DFT results

According to PBEsol, CuGaSiSe4 (space group Ama2) has a relative energy vs. I-4 ordering of 44.33 meV per atom.
According to vdW-DF-C09, PtSCl2 (space group P-1) (+1.2% biaxial strain in the (100) plane) has a volume of 21.2 Å3/atom.
According to HSE06+D3, C7H5FO2 (space group P21) has a ρ of 1.575 g/cm³, a mean nearest-neighbour distance of 1.147 Å, a cell parameter a of 3.822 Å, a b-axis lattice constant of 6.135 Å, a cell parameter along the c axis of 12.60 Å and a lattice angle β of the conventional cell of 89.37 °.
At the PET-OMat-S (machine-learned potential) level, K2AlH5 (space group P4/mmm) shows an arithmetic mean of the Voigt and Reuss shear moduli of 13.28 GPa, a VRH Young's modulus of 32.35 GPa, a C11 of 38.86 GPa, a C12 of 1.55 GPa, a C13 of 9.39 GPa and a C33 of 60.78 GPa.
At the PET-OMat-S (machine-learned potential) level, CaCu2Sn2 (space group I4/mmm) shows an enthalpy of formation of -0.27 eV/atom.
According to PBEsol, TiPt7 (space group I4/mmm) has a mean density of states in a window of roughly ±0.2 eV centred on E_F of 0.923 states/eV per atom.
At the LDA level, defect chalcopyrite CdAl2Se4 (space group I-4) shows a conduction-band effective mass of 0.18 mₑ.
According to MACE-MPA-0 (machine-learned potential), Ti9Cd3CN2 (space group P-3m1) has an arithmetic mean of the Voigt and Reuss shear moduli of 68.83 GPa, a VRH Young's modulus of 175.8 GPa, a C11 of 226.5 GPa, a C12 of 86.25 GPa, a C13 of 80.98 GPa and a C33 of 234.2 GPa.
At the SevenNet-l3i5 (machine-learned potential) level, IrPd2NiSi4 (space group Pm) shows a lowest zone-center optical phonon frequency (negative if imaginary) of 56.57 cm^-1.
According to MACE-MPA-0 (machine-learned potential), Ni9PdSn2 (space group P4/mmm) has a B_0 of 173 GPa.
At the r2SCAN level, Ba2CaOsO6 (space group I4/m) (remark: not the ground state) shows a volume of 14.7 Å3/atom. In the lab, Ba2CaOsO6 (Fm-3m) shows a volume of 14.60 Å³/atom (diffraction).
At the PBEsol level, Cu2HgSiSTe3 (space group Cm) shows a volume of 25.0 Å3/atom.
According to HSE06, Pb2SnSTe2 (space group I4/mmm) (at 1.5 GPa) has a cell parameter a of 4.437 Å, a cell parameter along the c axis of 18.63 Å, a ρ of 7.429 g/cm³, a mean nearest-neighbour distance of 3.011 Å, a shortest Pb–X distance (X in the first shell) of 2.899 Å and a distance from lead to the furthest atom in its first coordination sphere of 3.292 Å.
According to PBEsol, Hf2NiSi2 (space group C2/m) (-2.4% biaxial strain in the (001) plane) has a mean density of states in a window of roughly ±0.2 eV centred on E_F of 0.502 states/eV per atom, a strain energy E_s of 18.10 meV per atom and an average in-plane stress (σ_xx + σ_yy)/2 (tensile > 0) of -8.411 GPa.
According to SevenNet-0 (machine-learned potential), Ni9ZnSn2 (space group P4/mmm) has a C44 of 76.56 GPa, a Poisson's ratio (Hill) of 0.356, a polycrystalline longitudinal sound velocity of 5.301 km/s, a polycrystalline transverse sound velocity of 2.504 km/s and a Debye temperature from elastic constants of 362.1 K.
At the PET-MAD-S 1.6 (machine-learned potential) level, ordered InP0.5As0.5 (space group P3m1) shows a B_0 of 60 GPa.
At the r²SCAN+D3(BJ) level, Ca2ZnO3 (space group Immm) shows a volume of 12.2 Å3/atom.
According to LDA, Cd6SnSiNF (space group F-43m) (remark: doubtful) has a mean density of states in a window of roughly ±0.2 eV centred on E_F of 0.351 states/eV per atom.
At the PET-OMat-S+D3(BJ) (machine-learned potential) level, Be2Si2P3As (space group Pm) (P1 order with 50% unlike pairs) shows an arithmetic mean of the Voigt and Reuss shear moduli of 61.50 GPa, a VRH Young's modulus of 150.5 GPa, a highest Gamma-point phonon wavenumber of the calculated cell of 633.1 cm^-1, a relative energy vs. C2 ordering of 74.53 meV per atom, a Poisson's ratio (Hill) of 0.223 and a polycrystalline longitudinal sound velocity of 7.588 km/s.
According to SevenNet-0 (machine-learned potential), AlGa3Sn4O14 (space group P1) has an enthalpy of formation of -1.79 eV/atom.
According to PBEsol, Mo6InSi (space group P4/mmm) (on the lattice of Mo6AlSi) has a calculated band gap E_g of 0.00 eV.
At the r2SCAN level, Mn3FeB3C (space group Pm) (+2.4% biaxial strain in the (001) plane) shows a total magnetic moment per atom of 1.07 μ_B/atom.
According to r2SCAN, Ru4IrRhSi2 (space group P-4m2) has a mean density of states in a window of roughly ±0.2 eV centred on E_F of 0.958 states/eV per atom.
According to SevenNet-0 (machine-learned potential), YTaO4 (space group P-4m2) (at 2.5 GPa) (remark: without LO-TO splitting) has an ω_max(Γ) of 685 cm^-1. Measurements on YTaO4 (C2/c) at ambient pressure find a highest zone-centre phonon of 825 cm⁻¹ (powder, Raman at room temperature).